Computed values

Task: estimate the HSE06 hybrid DFT result for Cu3Ir [I4/mmm, #139].
Answer: lowest zone-centre optic mode frequency (negative when imaginary) 140.8 cm-1

Q: What does PET-OMAD-S (machine-learned potential) give for ZrRu2Sn [Fm-3m]?
A: The speed of sound (longitudinal, polycrystalline) is 5.751 km/s, the isotropic aggregate VS is 3.274 km/s and the ΘD (elastic) is 427.2 K.

Task: estimate the DFT (PBEsol) result for Au2S [Pn-3m].
Answer: G_Hill 3.42 GPa, E_VRH 10.13 GPa, c11 85.40 GPa, c12 79.98 GPa and c44 4.00 GPa

Q: What does r2SCAN meta-GGA give for CsScGeBr6 [P312]?
A: The lowest zone-centre optic mode frequency (negative when imaginary) is 21.37 cm-1, the average ε∞ is 3.357, the static refractive index n(0) averaged over directions is 1.832 and the ne − no is -0.269.

Q: What does HSE03 give for MoP [P-6m2] (+3% biaxial strain in the (11-20) plane, other dimensions held) (remark: without LO-TO splitting)?
A: The maximum zone-center phonon frequency (no LO-TO splitting) is 385 cm-1.
In the lab, unstrained MoP (P-6m2) shows a highest zone-centre phonon of 409 cm⁻¹ (single crystal, Raman at room temperature).

Q: What does HISS give for ordered HfGa0.5Al1.5 [R-3m, #166]?
A: The density of electronic states g(E) within roughly 0.2 eV on either side of the Fermi level is 0.224 states/eV per atom.

Task: estimate the r2SCAN meta-GGA result for Ir4PdPt3 [I4/mmm] (on the lattice of Co4PdPt3).
Answer: lowest zone-centre optic mode frequency (negative when imaginary) 96.26 cm-1

Q: What does PET-OMAD-S (machine-learned potential) give for half-Heusler CuMgBi (under 3 GPa)?
A: The lowest zone-centre optic mode frequency (negative when imaginary) is 153.6 cm-1.

Task: estimate the TASK result for CoCu5 [P4/mmm] (+2.25% uniaxial strain along [001], other dimensions held).
Answer: theoretical E_gap 0.00 eV

Q: What does LDA (VWN) give for ordered Mg0.5Cd0.5GeP1.5As0.5 [P1, #1]?
A: The theoretical E_gap is 0.90 eV.

Q: What does DFT (PBEsol) give for MgAlIn2 [I-4m2]?
A: The formation energy is 0.02 eV per atom.

Q: What does rVV10 give for CdAl2SnO6 [P-3m1, #164]?
A: The G_Hill is 49.73 GPa, the E_VRH is 127.5 GPa, the c11 is 250.4 GPa, the c12 is 106.0 GPa, the c13 is 80.28 GPa and the c33 is 72.86 GPa.

Q: What does r²SCAN+D3(BJ) give for AgH4MoNSe4 [I-4, #82]?
A: The formation energy is -0.35 eV per atom.

Q: What does MACE-MPA-0 (machine-learned potential) give for Ag2TeI4 [I4/m] (+0.8% biaxial strain in the (100) plane)?
A: The E_strain is 0.305 meV per atom and the mean in-plane stress (negative in compression) is 0.144 GPa.

Q: What does r2SCAN meta-GGA give for Li5PTe [P4/mmm]?
A: The mean atomic volume is 17.1 A^3/atom.

Q: What does MACE-MPA-0 (machine-learned potential) give for IrCu3Ag2 [P-3m1, #164]?
A: The bulk modulus B is 131 GPa.

Task: estimate the DFT (PBEsol) result for FrTl2NbSe4 [I-42m, #121].
Answer: orientationally averaged effective hole mass (harmonic average) 0.553 m0, G_Hill 6.11 GPa, E_VRH 16.54 GPa, c11 52.10 GPa, c12 9.71 GPa and c13 6.10 GPa

Q: What does evGW@r²SCAN give for PtO2 [P63mc] (+1% biaxial strain in the (0001) plane)?
A: The theoretical E_gap is 3.04 eV.
In the lab, PtO2 (P-3m1) shows a band gap of 1.3 eV (film, optical).

Task: estimate the rVV10 result for RhO2F6 [P-1, #2].
Answer: unit cell dimension a 4.865 Å, unit-cell parameter b 5.046 Å, lattice parameter c 5.108 Å, ρ_calc 3.417 g/cm^3, average nearest-neighbor distance 1.725 Å and d_min(Rh–first shell) 1.875 Å

Task: estimate the DFT (PBEsol) result for HgTlInSnBr4 [Cm].
Answer: bulk modulus B 20 GPa

Task: estimate the HSE06 hybrid DFT result for YCo3B2 [P6/mmm] (at 15 GPa).
Answer: theoretical E_gap 0.00 eV
Measurements on YCo3B2 (P6/mmm) at ambient pressure find a band gap of 0 eV (a metal, no gap).

Q: What does SevenNet-0 (machine-learned potential) give for VFeO3 [R3, #146]?
A: The lowest zone-centre optic mode frequency (negative when imaginary) is 73.51 cm-1.

Q: What does DFT (PBEsol) give for K2SrMg2S4 [C2/m] (remark: without LO-TO splitting)?
A: The maximum zone-center phonon frequency (no LO-TO splitting) is 398 cm-1.

Task: estimate the HSE06 hybrid DFT result for wurtzite MgTe [P63mc, #186] (shear strain of +4.5% between the [11-20] and [0001] directions).
Answer: theoretical smallest valence-to-conduction band gap at the same k-point 3.199 eV
As measured, unstrained MgTe (β, wurtzite, P63mc) has a band gap of 3.49 eV (direct).